Simulation summary

compound, space group, theory, volume [Å³ per atom], lab value
Ba2RuO3N, Immm, r2SCAN, 15.1, -
Bi2MnHfS6, Pmn21, r2SCAN+rVV10, 22.9, -
Co2NbTe6, C2/m, r2SCAN+rVV10, 25.0, -
MgNiFeRuO6, R3, r2SCAN, 10.2, -
AlB2-type ZrB2, P6/mmm, r2SCAN, 10.3, volume 10.18 Å³/atom (diffraction)
Co2Ni3In, P2_1/m, r2SCAN, 12.4, -
TiWC2, P6_3/mmc, r2SCAN, 10.4, -
Li2IrTeSe5, P-1, r2SCAN, 22.5, -